When Ti6ZrN7 [R-3m, no. 166] is calculated with PET-OMAD-S (machine-learned potential), the ΔE_f is -1.94 eV/atom.

We ran GFN1-xTB (tight binding) on a two-dimensional (2D) nanosheet of MoW3S7Te (under an in-plane biaxial strain of -2.4%) and found that its average electron effective mass is 1.13 m0.

We ran DFT-PBE on Pb3Bi2 [P-3m1] and found that its lowest zone-center optical phonon frequency (negative if imaginary) is 33.79 cm^-1.

We ran AM05 on Al2InSc3N6 [P4mm, no. 99] (biaxial ε_∥ = -0.8%, (001) plane) and found that its calculated direct band gap is 0.340 eV.

When Bi3N5 [Imm2, no. 44] is calculated with DFT-r2SCAN (remark: doubtful), the DOS within ~0.2 eV of E_F is 0.177 states/eV per atom.

In the lab, SrS (Fm-3m) shows a zone-centre TO phonon of 185 cm⁻¹. We ran PET-OMAD-S (machine-learned potential) on rock-salt SrS (remark: without LO-TO splitting) and found that its top zone-centre optical mode is 183 cm^-1.

We ran DFT (LDA) on GeSiO4 [Fmmm, no. 69] (remark: doubtful) and found that its directional harmonic mean hole mass ⟨1/m_h*⟩⁻¹ is 1.702 m0.

When GaBN2 [P3m1, no. 156] is calculated with MACE-MPA-0 (machine-learned potential), the Hill shear modulus is 109.2 GPa, the Hill Young's modulus E_H is 283.5 GPa, the single-crystal elastic constant C11 is 353.7 GPa, the single-crystal elastic constant C12 is 165.5 GPa, the single-crystal elastic constant C13 is 123.5 GPa and the single-crystal elastic constant C33 is 604.5 GPa.

When SnGeSi2O8 [Pmmm, no. 47] (shear strain of +1.5% between the [100] and [001] directions) is calculated with DFT-PBE, the average electron effective mass is 0.28 m0.

When MnLi2F6 [P-3m1, no. 164] (biaxial ε_∥ = -2%, (0001) plane) is calculated with DFT-PBEsol, the out-of-plane strain ε_⊥ for the (0001) orientation is 1.313 %.

When ScBN2 [P-3m1, no. 164] (using the AlBN2 cell parameters) is calculated with DFT-PBE, the calculated band-gap energy is 0.00 eV.

We ran HSEsol on VBr2 [P-3m1, no. 164] (using the VI2 cell parameters) and found that its net spin moment is 1.00 μB per atom.

We ran DFT-PBEsol on CdSrSbF [P4/nmm, no. 129] and found that its average electron effective mass is 0.20 m0.

We ran DFT-PBEsol on YB6 [Pm-3m, no. 221] (remark: without LO-TO splitting) and found that its top zone-centre optical mode is 1370 cm^-1.

We ran DFT-PBEsol on Pd2GeSi [P21, no. 4] and found that its average volume per atom is 14.9 Å³ per atom.

We ran DFT-PBEsol on CoNiGeSi [P21] (-1.5% biaxial strain in the (100) plane, other dimensions held) and found that its D(E_F) is 0.442 states/eV per atom, its ΔE vs. the undeformed cell is 7.340 meV per atom and its mean in-plane stress σ_∥ (positive = tensile) is -7.038 GPa.

When LiBaGaP2 [I-4m2] is calculated with HSE06@PBE, the calculated band-gap energy is 1.08 eV.

Experiment gives MgF2 (P42/mnm) a band gap of 12.4 eV (reflectance). When rutile MgF2 [P42/mnm] is calculated with GLLB-SC, the calculated direct band gap is 12.46 eV.

When unstrained Ni0.5Pt0.5 (alloy, Fm-3m) is measured, the ordered moment is 0.28 μB (for Ni, magnetic diffuse neutron scattering). When PtNi [R-3m, no. 166] (+1.2% axial strain in the [0001] direction) is calculated with DFT-PBEsol, the DOS within ~0.2 eV of E_F is 1.483 states/eV per atom, the mean Fermi speed is 3.350 10⁵ m/s, the spin polarization near the Fermi level is -66.12 %, the largest local spin magnetic moment μ_spin is 0.783 μ_B, the ΔE vs. the undeformed cell is 1.991 meV per atom and the tension-positive uniaxial stress is 3.988 GPa.

When W2SSe3 [Pmn21, no. 31] (shear strain of +1.8% between the [100] and [010] directions) is calculated with GFN1-xTB (tight binding), the calculated direct band gap is 1.534 eV.

When ZrAu4S4 [I-42m, no. 121] is calculated with DFT-PBE, the ΔE_f is -0.31 eV/atom.

When TiHfCd2O6 [I4/m, no. 87] is calculated with DFT-PBE, the average electron effective mass is 0.29 m0.

We ran PBE+D3(BJ) on GaAlIn2SSe3 [P3m1, no. 156] and found that its average electron effective mass is 0.14 m0.

We ran DFT-r2SCAN on CdZnMg4O6 [Pm, no. 6] and found that its a-axis lattice constant is 5.289 Å, its b lattice parameter is 3.042 Å, its cell parameter along the c axis is 7.486 Å, its calculated density is 5.114 g/cm^3, its mean NN distance is 2.113 Å and its conventional unit-cell parameter β is 90.20 °.

We ran HSE06@PBE on a sheet of GeSe (+2% biaxial strain in its plane) and found that its calculated band-gap energy is 1.44 eV.

We ran SevenNet-l3i5 (machine-learned potential) on Sn2ZnCdO6 [R3, no. 146] (biaxial ε_∥ = -1.5%, (10-10) plane) and found that its average volume per atom is 12.5 Å³ per atom.

When Mo2AlW3N6 [Cm, no. 8] is calculated with PET-MAD-S 1.6 (machine-learned potential), the average volume per atom is 9.9 Å³ per atom.

When NbWTa3C5 [Imm2, no. 44] is calculated with WC, the DOS within ~0.2 eV of E_F is 0.376 states/eV per atom.

We ran DFT-PBE on Ga4InP5 [Imm2, no. 44] (+4.5% axial strain along [100] at fixed cross-section) and found that its mean NN distance is 2.417 Å, its shortest P–neighbor distance in the first coordination shell is 2.397 Å and its maximum distance from P to its first-shell neighbors is 2.578 Å.

In experiments on NbLiO3 (R3c), the density is 4.628 g/cm³ (ilmenite, single crystal) and a = 5.147, c = 13.856 Å (trigonal R3c, 298 K). When ferroelectric NbLiO3 is calculated with DFT (LDA), the calculated density is 4.831 g/cm^3, the mean NN distance is 1.907 Å, the a-axis lattice constant is 5.070 Å, the cell parameter along the c axis is 13.69 Å and the d_min(Nb–any atom) is 1.883 Å.

When Nb4LiNa3O12 [C2, no. 5] is calculated with DFT-PBEsol (remark: doubtful), the directional harmonic mean hole mass ⟨1/m_h*⟩⁻¹ is 2.934 m0.

We ran DFT-PBEsol on RhPt2 [P-3m1] and found that its DOS within ~0.2 eV of E_F is 1.927 states/eV per atom and its mean Fermi speed is 3.519 10⁵ m/s.